First-principles data

CaAg₂WS₄ (Imma, #74) | DFT (r2SCAN) | magnetic moment: 0.0 μB/atom
Rb₂(NH₂)Cl (P2₁/m, #11) | r2SCAN+rVV10 | magnetic moment: 0.0 μB/atom
B31 manganese phosphide | r2SCAN+rVV10 | magnetic moment: 0.0 μB/atom; vs measured: saturation moment per atom 0.65 μB (MnP type, saturation magnetisation)
ScTi₂Mn (Cmcm, #63) | DFT (r2SCAN) | magnetic moment: 0.3 μB/atom
InAl₄N₅ (P2₁, #4) | hybrid DFT (HSE06) | magnetic moment: 0.0 μB/atom
TiV₂Ge (P4₂/mmc, #131) | DFT (r2SCAN) | magnetic moment: 0.0 μB/atom
Ca₂PtRhF₈ (C2/m, #12) | hybrid DFT (HSE06) | magnetic moment: 0.0 μB/atom
Y₂Fe₈Os₃Be₆ (R-3m, #166) | DFT (r2SCAN) | magnetic moment: 1.1 μB/atom
YPaZr₂O₈ (I-4, #82) | DFT (r2SCAN) | magnetic moment: 0.0 μB/atom
La2Fe3Ga9 (Cmcm) | DFT (r2SCAN) | magnetic moment: 0.0 μB/atom
LaInGa₂O₆ (Ibca, #73) | DFT (r2SCAN) | magnetic moment: 0.0 μB/atom
LiCoPO₄ (lithium cobalt phosphate) (Cc, #9) | hybrid DFT (HSE06) | magnetic moment: 0.0 μB/atom; vs measured: LiCoPO4 (olivine, orthorhombic, Pnma): saturation moment per atom 0.5143 μB (along b, pulsed-field magnetization)
ErZrSbO₅ (P2/c, #13) | r2SCAN+rVV10 (remark: 4f moments left out) | magnetic moment: 0.0 μB/atom
LiNi8Si2 (Immm) | DFT (r2SCAN) (remark: the magnetic order is undecided) | magnetic moment: 0.0 μB/atom
Au₂RuO₅ (Cmmm, #65) | DFT (r2SCAN) | magnetic moment: 0.0 μB/atom
ScZrMn₃Co (P6₃mc, #186) | DFT (r2SCAN) (remark: the magnetic order is undecided) | magnetic moment: 0.5 μB/atom
Cs₄HgCdAsP (R3m, #160) | DFT (r2SCAN) | magnetic moment: 0.0 μB/atom
LaMnFeCrN₄ (P1, #1) | DFT (r2SCAN) | magnetic moment: 0.0 μB/atom
PbTiO₄ (P2₁/c, #14) | r2SCAN+rVV10 | magnetic moment: 0.0 μB/atom
ZrTa2Zn (P4/mmm) | DFT (r2SCAN) | magnetic moment: 0.0 μB/atom
LuAg₃Br₆ (R-3, #148) | r2SCAN+rVV10 | magnetic moment: 0.0 μB/atom
Cr4SeS5 (P1) | r2SCAN+rVV10 (remark: the magnetic order is undecided) | magnetic moment: 0.0 μB/atom
Ti3BO (R-3m) | DFT (r2SCAN) | magnetic moment: 0.0 μB/atom
Mo₃N₄ (C2/m, #12) | DFT (r2SCAN) | magnetic moment: 0.0 μB/atom
Sr₇Cu₄Tc₆O₂₁ (C2/m, #12) | r2SCAN+U | magnetic moment: 0.0 μB/atom
Ni₄SbAs₃ (P2₁/m, #11) | DFT (r2SCAN) | magnetic moment: 0.0 μB/atom
ZrMnFe (P-4m2, #115) | DFT (r2SCAN) | magnetic moment: 0.0 μB/atom
BaCrMoTe₄ (P1, #1) | DFT (r2SCAN) (remark: the magnetic order is undecided) | magnetic moment: 0.4 μB/atom
CoOF (cobalt oxyfluoride) (P2₁/m, #11) | r2SCAN+U+rVV10 | magnetic moment: 0.0 μB/atom
Al₂NbWO₄Cl₈ (C2/m, #12) | r2SCAN+U+rVV10 (remark: the magnetic order is undecided) | magnetic moment: 0.1 μB/atom
MgNi₃P₂ (C2/m, #12) | DFT (r2SCAN) | magnetic moment: 0.0 μB/atom
In₇Ge₃ (P2/m, #10) | DFT (r2SCAN) | magnetic moment: 0.0 μB/atom